compound & symmetry & system & theory & remark & result & lab value \\
\hline
ZrGa2Si & Cmcm & (041) surface & DFT-r2SCAN & - & surface energy 1.10 J/m^2 & - \\
TaNb₂C₂HS & No. 164 & - & DFT-r2SCAN & - & calculated density 8.20 g cm⁻³; decomposition energy ΔEd (compound minus competing phases) 56 meV atom⁻¹; atomisation energy per atom 6.63 eV/atom; density of states at the Fermi energy 0.41 per eV per atom & - \\
As6 Cr7 Fe1 S2 Ti2 & No. 2 & - & DFT-PBEsol & the magnetic order is undecided & maximum magnetic moment on an individual atom 1.45 μB; magnetic polarization J 0.08 T; modulus of the electron spin polarization P(EF) 11 %; min(E_non-FM) − EFM 1 meV per magnetic atom & - \\
B4 Fe3 Mo1 & No. 6 & - & DFT-r2SCAN & - & rigidity modulus 160 GPa; modulus of elasticity in tension 392 GPa & - \\
Cd6 Ti2 V5 W5 & No. 51 & - & DFT-r2SCAN & - & magnetization M 0.00 Bohr magnetons per atom & - \\
Ca1 Cu2 O4 & No. 88 & (001) face & r2SCAN+U & - & surface energy 1.43 J/m^2 & - \\
Ag3 Br1 S1 & No. 8 & spin polarisation off & r2SCANh & - & calculated E_gap 1.57 eV & Ag3 Br1 S1 (cubic anti-perovskite, Pm-3m): band gap = 0.97 eV (film, photothermal deflection spectroscopy) \\
ZrMnAl & Cmcm & - & DFT-r2SCAN & - & degree of current spin polarization (negative when minority-spin dominated) -20 %; smallest principal value of the plasma frequency tensor 2.52 eV; maximum directional plasma frequency ωp,max 2.73 eV; electron mean free path–resistivity product λρ_0 18.9 10⁻¹⁶ Ω m²; minimum ρλ over the transport axes 17.9 10⁻¹⁶ Ω m²; ρ × λ (worst-case axis) 19.5 10⁻¹⁶ Ω m² & - \\
EuZn7Ni8(CN)32 & C2 & - & DFT-HSE06 & - & calculated E_gap 2.12 eV & - \\
Cs16 Pb1 Se24 Th7 & No. 8 & - & DFT-HSE06 & - & average volume per atom 38.6 Å3/atom & - \\
Bi4 K5 S10 Sb1 & No. 166 & - & r2SCAN+rVV10 & - & average volume per atom 26.6 Å3/atom & - \\
Hf2 N3 Na1 & No. 70 & neutral N monovacancy (VN) & DFT-r2SCAN & - & vacancy-induced change in total magnetic moment 0.00 μB & - \\
ScSiSb & P4/nmm & - & DFT-r2SCAN & - & calculated density 5.24 g cm⁻³; decomposition energy ΔEd (compound minus competing phases) 263 meV atom⁻¹; atomisation energy per atom 4.22 eV/atom; density of states at the Fermi energy 0.56 per eV per atom & - \\
F4 K3 O2 Ti1 Tl1 & No. 107 & - & DD-r2SCANH with spin-orbit coupling & - & calculated E_gap 4.02 eV & - \\
Lu2CdSe4 & Imma & - & r2SCAN+rVV10 & - & K0 56 GPa & - \\
B1 Ca3 O3 Sb1 & No. 194 & Sb monovacancy (VSb) & the study of a defect (r2SCAN, against HSE06's band edges) & - & defect formation energy E_f (EF at midgap, most favorable chemical potentials) 2.95 eV & - \\
Cl5 Pu1 & No. 15 & - & r2SCAN+rVV10 & - & rigidity modulus 8 GPa; modulus of elasticity in tension 20 GPa & - \\
V9Ru3Au4 & P4mm & - & DFT-r2SCAN & - & maximum magnetic moment on an individual atom 1.34 μB; magnetic polarization J 0.00 T; modulus of the electron spin polarization P(EF) 0.00 % & - \\
F20 Ga9 H10 O10 Tl1 & No. 2 & (2̄11) face & DFT-r2SCAN & - & surface energy 0.59 J/m^2 & - \\
Ni3Ga4 & R-3m & (01-15) surface, no spin & DFT-r2SCAN & - & surface energy 1.16 J/m^2 & - \\
As4 Cd2 Ge1 Si1 & No. 82 & - & r2SCAN+rVV10 & - & rigidity modulus 32 GPa; modulus of elasticity in tension 84 GPa & - \\
K3 Mo1 O5 & No. 164 & - & r2SCAN+U & - & magnetization M 0.00 Bohr magnetons per atom & - \\
ScH2Br & Pca21 & - & an optimally tuned hybrid (PBE-based) & - & tuned percentage of short-range HF exchange 29.1 %; quadratic spread of the Wannier function used to tune the functional 1.71 Å² & - \\
Mn1 Si4 Y2 & No. 38 & neutral Mn monovacancy (VMn), μ_Mn at the Mn-rich limit & DFT-r2SCAN & - & ΔEf -0.18 eV & - \\